DFT results

According to G0W0 with spin-orbit coupling, tetragonal MgHgCd2Se4 (I-42m, No. 121) has a theoretical energy band gap of 1.77 eV. At the DFT (r2SCAN) level, orthorhombic ZrCuCd (Cmcm, No. 63) shows a theoretical energy band gap of 0.00 eV. According to r2SCAN0, rhombohedral Sr4HfO6 (R-3c, No. 167) has a theoretical energy band gap of 6.48 eV. At the hybrid DFT (HSE06) level, monoclinic ZrV4O12 (C2, No. 5) shows a theoretical energy band gap of 4.17 eV. At the G0W0 with spin-orbit coupling level, orthorhombic YBi2TaO7 (Imma, No. 74) shows a theoretical energy band gap of 2.97 eV. At the hybrid DFT (HSE06) level, rhombohedral Cu2TeCl2 (R3, No. 146) shows a theoretical energy band gap of 1.29 eV. At the hybrid DFT (HSE06) level, Cu2ZnSiTeS3 (Cm) shows a theoretical energy band gap of 1.86 eV. At the DFT (r2SCAN) level, hexagonal beryllium (Be) (P63/mmc, No. 194) (treated as non-magnetic) shows a theoretical energy band gap of 0.00 eV. Experiment gives Be (P63/mmc) a band gap of 0 eV (a metal, no gap). At the DFT (r2SCAN) level, Y6Bi17IrO36 (P1) shows a theoretical energy band gap of 1.40 eV. According to G0W0 with spin-orbit coupling, Bi2AsS2 (P-1) has a theoretical energy band gap of 0.91 eV. According to hybrid DFT (HSE06), SrBi2O4 (C2/m) has a theoretical energy band gap of 3.71 eV. According to hybrid DFT (HSE06), Ba8Bi15AsO48 (P312) has a theoretical energy band gap of 2.66 eV.